Sn₂TeSe₄S₂ in C2, #5 | rVV10 | volume: 27 Å³ per atom
BeCdHgTe₃ in P3m1, #156 | r2SCAN | mean electron mass: 0.08 electron masses
Ba2Fe2OS2F2 in I4/mmm | HSE06 | volume: 18 Å³ per atom [experimental value: volume 18.03 Å³/atom (diffraction)]
RbK₂F₃ in Immm, #71 | PBEsol | elastic Debye temperature: 211.9 K
Co3RuAl2 in P4mm | LDA | density of states within about 0.4 eV of the Fermi level: 1.057 states/eV per atom | spin polarisation near the Fermi level: -40.42 % | largest spin moment on one atom: 1.331 μB
HfCuSn in P63mc, -1% uniaxial strain along [1-100] | MACE-MPA-0 (machine-learned potential) | volume: 19 Å³ per atom
YInI4 in C2/m | vdW-DF3-opt1 (remark: without LO-TO splitting) | top optical phonon: 175 cm⁻¹
ScGaAlN₃ in I4mm, #107 | PBEsol (remark: doubtful) | mean electron mass: 0.25 electron masses
Cu₂ZnI₄ in I4̄2m, #121, under uniaxial strain of +2% in the [100] direction, other dimensions fixed | PBEsol (remark: without LO-TO splitting) | top optical phonon: 173 cm⁻¹
HgP₂ in Pna2₁, #33, ε_[001] = +0.75%, uniaxial | r2SCAN | longest distance from P to its first shell of neighbours: 2.567 Å | mean transverse strain: -0.233 %
Ca₂BiSb₂ in Immm, #71, under biaxial strain of +2.4% in the (100) plane | r2SCAN | density of states within about 0.2 eV of the Fermi level: 0.420 states/eV per atom | energy relative to the unstrained cell: 6.917 meV/atom | mean in-plane stress, positive in tension: 1.454 GPa
L11 PtCu, under biaxial strain of +3% in the (112̄0) plane | HSE03 | volume: 14 Å³ per atom
LiIBr₂ in P6₃/mmc, #194 | HISS | elastic constant C44: -0.85 GPa
BaMgAl₃ in I4̄m2, #119, under uniaxial strain of +2% in the [100] direction, other dimensions fixed | PBEsol+D3(BJ) | density of states within about 0.2 eV of the Fermi level: 0.356 states/eV per atom | energy relative to the unstrained cell: 2.714 meV/atom | uniaxial stress, positive in tension: 1.767 GPa
MgFeNi2C in P4/mmm, -1% uniaxial strain along [100] | PBEsol | density of states within about 0.2 eV of the Fermi level: 0.492 states/eV per atom | spin polarisation near the Fermi level: -14.21 % | largest spin moment on one atom: 0.342 μB | energy relative to the unstrained cell: 1.129 meV/atom | uniaxial stress, positive in tension: -3.519 GPa
SrZrAs₂O₈ in C2/m, #12, under an applied pressure of 12 GPa | HSE06+BSE | binding energy of the lowest direct exciton: 0.797 eV | energy of the lowest bright exciton: 4.934 eV | refractive index at 589 nm with excitons: 1.964
TiTaNi2Al4 in Pmm2, -3% uniaxial strain along [001] | HSE03+SOC | theoretical band gap: 0.0 eV
Y₃Ir₂CuAl₃ in P6̄2m, #189, at the lattice parameters of Y₃Ni₂CuAl₃ | r2SCAN | mean distance to the nearest neighbour: 2.700 Å | mean distance from the Ir site to its 9 nearest neighbours: 2.818 Å
TaTiCrRu in P4mm, #99 | PBEsol | volume: 14 Å³ per atom
GaAl₃N₃As in P3m1, #156, under biaxial strain of -2.4% in the (0001) plane | N12 (remark: without LO-TO splitting) | top optical phonon: 730 cm⁻¹
CoNiAs in P-62m | AM05 | density of states within about 0.4 eV of the Fermi level: 0.854 states/eV per atom
SrIrGe2 in R-3m | LDA (remark: doubtful: it includes the strain energy of another functional's geometry) | energy of formation: -0.6 eV per atom
SrAcGaO₄ in I4mm, #107 | HSE06 | theoretical smallest direct gap: 5.075 eV
HfVW₂ in F4̄3m, #216 | PET-OMAD-S (machine-learned potential) (remark: without LO-TO splitting) | top optical phonon: 231 cm⁻¹